- cubic sodium tungsten bronze (NaWO3): r²SCAN least plasma energy over polarisations 5.40 eV, ratio of the second-greatest to the greatest of the three principal plasma energies 1, share of sunlight that a flat surface absorbs 23 %, transmittance of daylight through a film 10 nm thick 95 %, plasmonic quality −ε1/ε2 at 633 nm 8.72, reflectance at 633 nm 91 %
- NiGeSb in P21/c: r²SCAN+rVV10, from the optical spectrum plasma energy of the free electrons 2.45 eV
- ScCu2 in Imma: r²SCAN magnetic moment 0.00 μB/atom
- Sr2LaO3 in Immm: phonons alone in r²SCAN, at 300 K mean free path of electrons at 300 K in r2SCAN, with any correction for spin-orbit coupling 6.1 nm, phonon-limited resistivity at 300 K 31.64 μΩ cm
- pyrite-type GeN2: r²SCAN bulk modulus 274 GPa [experiment: bulk modulus 284 GPa]
- Ni3Sn4 in C2/m, (001) facet, no spin: r²SCAN work function 4.37 eV
- ZrCuSi2 in P4/nmm: r²SCAN bulk modulus 137 GPa
- L12 NiPt3 in Pm-3m, (111) surface: r²SCAN surface energy 1.70 J/m2
- Sm3CuSiS7 in P63, (20-21) facet: r²SCAN+rVV10 surface energy 0.95 J/m2
- ZnInAsSe in R3m: HSE06 lattice thermal conductivity in its best direction at 300 K by the Boltzmann equation in HSE06 9.79 W/(m K)
- ordered Mg0.25Hg0.75Te in P-43m: r²SCAN+rVV10 bulk modulus 42 GPa
- Co4Zn in I4/m: phonons alone in PBEsol, with the spins held in order, at 300 K phonon-limited mean free path of electrons at 300 K 30.2 nm, phonon-limited resistivity at 300 K 4.70 μΩ cm
- β-Al2TiO5 in Cmcm: the Bethe-Salpeter equation (on r²SCAN's bands) binding energy of the lowest singlet exciton by the Bethe-Salpeter equation 1.323 eV, height of the lowest singlet exciton above the lowest triplet 287.4 meV, best-polarised oscillator strength of the first bright exciton 0.4 per nm³, total oscillator strength of the first bright exciton 0.13 per nm³, separation of the lowest singlet from the first that isn't dark 26 meV, height of the first bright exciton above the lowest singlet 26 meV
- Ti4BN2 in Cmcm, (130) facet: r²SCAN surface energy 2.10 J/m2
- LaGaTe2 in P21/m: Boltzmann equation in r²SCAN mean width of the phonons, as a share of their frequency, at 300 K by the Boltzmann equation in r2SCAN 11.10 %
- Sb4Te2S in R-3m: HSE06 with spin-orbit coupling inversion energy by HSE06 (negative if inverted) -1.12 eV